Computed values

With rVV10, we obtain for C$_{2}$H$_{5}$SbO$_{2}$ in P1 (at 4 gigapascals) a calculated band gap of 3.31 eV.
With PBEsol, we obtain for CuSb in P2$_{1}$/m (at 8 gigapascals) a volume of 17.0 Å³/atom.
Experimentally, C18Br2F10N2S2 (P21/c) at ambient pressure has a volume of 14.10 Å³/atom (110 K, diffraction). With rVV10, we obtain for C$_{18}$Br$_{2}$F$_{10}$N$_{2}$S$_{2}$ in P2$_{1}$/c (at 2 gigapascals) a volume of 12.6 Å³/atom.
In experiments on unstrained AuIn2 (Fm-3m), the volume is 22.91 Å³/atom (diffraction). Calculations on AuIn$_{2}$ in Pnma (ε$_{biax}$ = +1.6% in the (100) plane) with PET-OMat-S (machine-learned potential) yield a volume of 23.8 Å³/atom.
With r2SCAN, we obtain for Ba2TiSnO6 in P4/mmm a ΔE$_{f}$ of -2.93 eV per atom.
With PBEsol, we obtain for Ti$_{5}$CrMn$_{6}$ in Immm (uniaxial [010] strain of -3%) a DOS within ~0.4 eV of E$_{F}$ of 0.915 states/eV per atom, a strain energy per atom of 12.86 meV/atom and an axial stress under uniaxial loading (tensile positive) of -10.99 GPa.
Calculations on Mg$_{2}$LaSmCu$_{4}$ in P$\bar{6}$m2 (uniaxial [0001] strain of -0.5%) with MACE-MPA-0 (machine-learned potential) yield a volume of 20.5 Å³/atom.
With SevenNet-l3i5 (machine-learned potential), we obtain for CsRbMnF$_{5}$ in Pmmm a bulk modulus B of 20 GPa.
With HSEsol, we obtain for Hg$_{3}$Zn$_{3}$SSe$_{5}$ in P3m1 (in the unit cell of Hg$_{3}$Cd$_{3}$SSe$_{5}$) a calculated band gap of 0.32 eV.
Calculations on Ba2Mn2Rh2As3P in C2 (at 4.5 GPa) with LDA yield a calculated band gap of 0.00 eV.
Measurements on unstrained Li3TaO4 (C2/c) find a smallest direct gap of 4.85 eV (diffuse reflectance). With HSE06, we obtain for β-Li$_{3}$TaO$_{4}$ (uniaxial [001] strain of +1%) a calculated direct gap E$_{g}$,dir of 6.300 eV, a strain energy per atom of 0.383 meV/atom and an axial stress under uniaxial loading (tensile positive) of 1.503 GPa.
Calculations on GeBiSe in C2/m with PET-MAD-S 1.6+D3(BJ) (machine-learned potential) (remark: without LO-TO splitting) yield a highest-frequency Γ mode without LO–TO splitting of 276 1/cm.
With HSE06+D3, we obtain for CS2 in P42/mnm a calculated direct gap E$_{g}$,dir of 4.053 eV.
With r2SCAN, we obtain for ordered Sn$_{0.5}$Ge$_{0.5}$Se in C2/m (uniaxial ε_[0001] = +2%, ε$_{⊥}$ = 0) a mean nearest-neighbor separation of 2.894 Å, a min. Sn–1NN distance of 2.999 Å and a largest Sn–ligand distance in the first coordination shell of 3.001 Å.
Calculations on PdNiGe$_{2}$ in P2$_{1}$/m (at 6 gigapascals) with BEEF-vdW yield a volume of 14.8 Å³/atom.
With HSE06, we obtain for Au2NiSn in P4/mmm a softest optical mode frequency at q = 0 (negative if unstable) of 47.20 1/cm.